Computed values

(100) α-tellurium dioxide surface, 9.7 Å thick film; HSE; theoretical band gap: 4.05 eV; vs experiment: bulk TeO2 (P41212): band gap = 3.58 eV (powder, 295 K, diffuse reflectance)
(001) IrSbP surface (space group P21/c, monoclinic), 8.6 Å thick film; HSE; theoretical band gap: 0.00 eV
(110) Nb4Mo surface (space group I4/m, tetragonal), 5.1 Å thick film; mBEEF; theoretical band gap: 0.00 eV
(001) SrGa2Al surface (space group Pnma, orthorhombic), 17.2 Å thick film; HSE; theoretical band gap: 0.00 eV